KLiAgVO4 [I-4] by MACE-MPA-0+D3(BJ) (machine-learned potential) -> mixing energy relative to KAg₂VO₄ and KLi₂VO₄ in the I-42m structure -14.39 meV per atom
Ag₂BeI₄ [No. 121], (101) surface plane, film thickness 5.6 Å by r2SCAN meta-GGA -> calculated minimum vertical band gap 3.401 eV
CaLa2Pd [Pnma] by r²SCAN+rVV10+SOC -> N(E) within ~0.4 eV of EF 1.051 states/eV per atom
BaPtZn [P63/mmc], neutral Ba vacancy, 24-atom cell by DFT (PBEsol) (remark: doubtful) -> N(E) within ~0.4 eV of EF 0.312 states/eV per atom
Ga₂NiBa [No. 63], Ag_Ni, 1 in every 8 substituted by r2SCAN meta-GGA -> N(E) within ~0.4 eV of EF 0.528 states/eV per atom
Co₈RhIr₅ [No. 5] by r2SCAN meta-GGA (remark: doubtful) -> mixing energy relative to Ir₃Co₄ and Rh₃Co₄ in the Imm2 structure -0.447 meV per atom
ordered Ca₃Ga₀.₅Al₀.₅ [No. 139], (100) surface plane, film thickness 13.1 Å by r2SCAN meta-GGA -> mean nearest-neighbour (NN) spacing 3.321 Å, extent of the slab's atomic coordinates along the surface normal 10.77 Å, minimum nearest-neighbour distance 3.111 Å
BaSr2MgSi2O8 [P-3m1], Ga substituting for Si, 1 in 6 by SOGGA11 -> total spin magnetic moment of the cell 1 μB, largest atomic spin magnetic moment 0.268 μB
Ga₄Pd₃Ba [No. 123], neutral Baᵢ, 32 atoms per supercell, pure elements as reference by DFT (PBEsol) -> formation energy E_f 2.9 eV
ordered GaAl₀.₅In₀.₅Se₃ [No. 8] by r²SCAN+D3(BJ) -> calculated Eg 1.8 eV
orthorhombic Cu₃Ge by r2SCAN meta-GGA -> cell volume per atom 12 Å^3/atom
NiTi₂ [No. 227], W_Ti (6-fold site), 1 in every 16 substituted by rev-vdW-DF2 -> N(E) within ~0.4 eV of EF 1.464 states/eV per atom
TiPd5Si [P4/mmm], neutral Ti-on-Si antisite, 28-atom cell by HSE06 hybrid DFT -> N(E) within ~0.4 eV of EF 0.223 states/eV per atom
Co₂Fe₇ [No. 164] by vdW-DF2 -> calculated Eg 0.0 eV
Zn₂MgK₃As₃O₁₂ [No. 5] by HSE06 hybrid DFT -> crystal density 3.102 g/cm^3, mean nearest-neighbour (NN) spacing 1.871 Å, lattice parameter a 17.67 Å, b lattice parameter 7.878 Å, unit-cell edge length c 5.585 Å, lattice parameter β (conventional cell) 108.4 °
Pt₂SnSTe₅ [No. 8] by PET-MAD-S 1.6 (machine-learned potential) (remark: doubtful: it includes the strain energy of another functional's geometry) -> enthalpy of formation -0.3 eV atom⁻¹
Mo₃Ti₂Si₄ [No. 14], Sb_Si (next to 4 Mo, 1 Si and 4 Ti), 1 in every 16 substituted by HSE06 hybrid DFT -> substitution energy 2.0 eV
BaSr3Pd [I4mm] by HSE06 hybrid DFT -> N(E) within ~0.4 eV of EF 0.640 states/eV per atom
Al₃NiPt [No. 156], (11-20) surface plane, film thickness 6.2 Å by r2SCAN meta-GGA -> N(E) within ~0.2 eV of EF 0.442 states/eV per atom
ReNb₃Se₈ [No. 8], atomically thin sheet, 2L by r²SCAN+D3(BJ) (remark: doubtful) -> net magnetization 0.1 Bohr magnetons per atom
SnPbBi₂O₆ [No. 146] by HSE06 hybrid DFT -> calculated Eg 3.2 eV
NiSe₂, neutral V_Se in a sheet, 36-atom supercell by HSE06 hybrid DFT -> calculated widest gap in the density of states around EF 0.461 eV, calculated occupied-unoccupied gap 0.461 eV
HfInAgS₃ [No. 63], (010) surface plane, film thickness 7.5 Å by rMS-RPBEl -> ionization energy 4.5 eV
UWN4 [P4/mmm] by TM -> N(E) within ~0.4 eV of EF 0.403 states/eV per atom, mixing energy relative to UN₂ and WN₂ in the Fm-3m structure 70.06 meV per atom
RhMo₄V₅ [No. 123], (110) surface plane, film thickness 8.6 Å by PET-OMat-S (machine-learned potential) -> surface energy 2.5 J/m2
B11 AuTi by r2SCAN meta-GGA -> N(E) within ~0.4 eV of EF 0.533 states/eV per atom
RhLaGe [No. 12], (001) surface plane, film thickness 5.2 Å by HSE06 hybrid DFT -> work function 2.3 eV
Bi₂Te₂S [No. 2], Sn_Bi (3-fold site), 1 in every 12 substituted by r2SCAN meta-GGA (remark: doubtful: this method may have relaxed the cell to another structure than the given one) -> calculated widest gap in the density of states around EF 0.258 eV [experiment: undoped Bi2Te2S (R-3m): band gap = 0.22 eV (polycrystal, from the Seebeck coefficient against temperature)]
LaMg₃Ca₂ [No. 123] by MACE-MPA-0 (machine-learned potential) -> cell volume per atom 31 Å^3/atom
HgTe [F-43m], Bi substituting for Te, 1 in 16 by DFT-LDA -> calculated occupied-unoccupied gap 0.000 eV
AuScBaS₃ [No. 11], (010) surface plane, film thickness 9.8 Å by DFT (PBEsol) -> electron affinity (EA) 3.9 eV
Sn₂Ag₂Ba₃ [No. 12], (010) surface plane, film thickness 9.9 Å by r²SCAN+SOC -> N(E) within ~0.2 eV of EF 0.573 states/eV per atom